DFT results

At the DFT (LDA) level, W$_3$Hf$_2$N$_5$ (I4/mmm) shows a formation energy per atom of -1.25 eV atom⁻¹. At the GFN1-xTB (tight binding) level, ordered Sn$_{0.25}$Si$_{0.75}$C (P$\bar{4}$3m) (-0.5% biaxial strain parallel to (111)) shows a volume per atom of 11.6 Å3/atom. At the DFT-PBE level, ordered Sn$_{0.5}$Ge$_{0.5}$ (Imm2) shows a formation energy per atom of 0.06 eV atom⁻¹. According to DFT-PBEsol, TiNbN$_2$ (P$\bar{6}$m2) (remark: without LO-TO splitting) has a highest Γ-point phonon frequency of 686 cm-1. At the DFT-HSE06 level, zirconium germanate (Cmmm) shows a calculated smallest direct gap of 2.951 eV. At the DFT-PBE level, VMnMg$_2$O$_6$ (P4/mmm) shows a N(E) within ~0.2 eV of E$_F$ of 0.213 states/eV per atom, an electron spin polarization in an energy window around E$_F$ of -36.14 % and a largest local magnetic moment (spin contribution) of 2.674 μB. At the DFT-PBEsol level, Ba2TiVS6 (P-3m1) (+0.75% biaxial strain in the (0001) plane) shows an E$_{strain}$ of 0.695 meV atom⁻¹ and a mean in-plane normal stress in the tension-positive convention of 0.865 GPa. According to PBE+D3(BJ), Ga2S2Se (P-3m1) (at 0.5 GPa) has a volume per atom of 22.4 Å3/atom. At the DFT-PBEsol level, PtIrW$_6$ (P4/mmm) shows a volume per atom of 15.3 Å3/atom. According to PET-OMat-S (machine-learned potential), a sheet of Hf3NbSe8 has a formation energy per atom of -1.19 eV atom⁻¹. At the B3LYP level, silicon (C2/m) shows a calculated energy band gap of 1.43 eV. In the lab, Si (diamond structure, Fd-3m) shows a band gap of 1.1 eV (0 K). According to DFT (LDA), a nanosheet of nickel oxide (strained +1.5% along both in-plane axes) has a N(E) within ~0.2 eV of E$_F$ of 0.869 states/eV per atom, an electron spin polarization in an energy window around E$_F$ of -37.26 %, a largest local magnetic moment (spin contribution) of 0.759 μB, an E$_{strain}$ of 6.559 meV atom⁻¹ and an average in-plane stress (tensile positive) of 2.308 N/m. At the DFT-PBE level, Nb$_2$CN (R$\bar{3}$m) (+3.6% biaxial (0001) strain at constant perpendicular cell length) shows a calculated energy band gap of 0.00 eV. According to MACE-MPA-0 (machine-learned potential), ordered In$_{0.5}$Ga$_{0.5}$AlO$_3$ (R3) (+1% biaxial (0001) strain at constant perpendicular cell length) has an E$_{strain}$ of 3.176 meV atom⁻¹ and a mean in-plane normal stress in the tension-positive convention of 4.954 GPa. According to DFT-PBEsol, Ge2SiN4 (Pm) (+1% biaxial strain in the (001) plane) has an electron band mass of 0.32 m_0. At the HSE06@PBE level, β-Sn3N4 (P63/m) shows a calculated energy band gap of 1.30 eV. Experiment gives Sn3N4 (γ, spinel, Fd-3m) a band gap of 1.55 eV. According to WC, Rb2Cu3S4 (Fmmm) has a volume per atom of 23.2 Å3/atom. According to r2SCAN+rVV10, AlB2-type Al$_2$Th (+2.4% uniaxial deformation along [0001]) has a N(E) within ~0.2 eV of E$_F$ of 0.194 states/eV per atom. According to DFT-PBEsol, PdPtSbSn (P3m1) (on the lattice of PdPtSbBi) has an avg. NN distance r$_{NN}$ of 2.779 Å and an average distance from the Sn site to its 6 nearest neighbors of 2.804 Å. According to MACE-MPA-0 (machine-learned potential), hcp Sc (P63/mmc) (+1.5% biaxial strain in the (10-10) plane) (remark: without LO-TO splitting) has a highest Γ-point phonon frequency of 214 cm-1. Experiment gives unstrained Sc (P63/mmc) a highest zone-centre phonon of 230.5 cm⁻¹ (inelastic neutron scattering). According to DFT-PBE, ScNi5 (P6/mmm) has a net magnetic moment μ of 0.25 Bohr magnetons per atom. At the PET-OMat-S (machine-learned potential) level, PbNa$_2$NP (P4/mmm) shows a second-order elastic constant C$_{44}$ of 25.75 GPa. According to MACE-MPA-0+D3(BJ) (machine-learned potential), ordered HgSe$_{0.5}$Te$_{0.5}$ (R3m) has a volume per atom of 32.6 Å3/atom. At the WC level, fluorite-type chromium dioxide shows a net magnetic moment μ of 0.67 Bohr magnetons per atom. Measurements on CrO2 (P42/mnm) find a saturation moment per atom of 0.67 μB (approximate).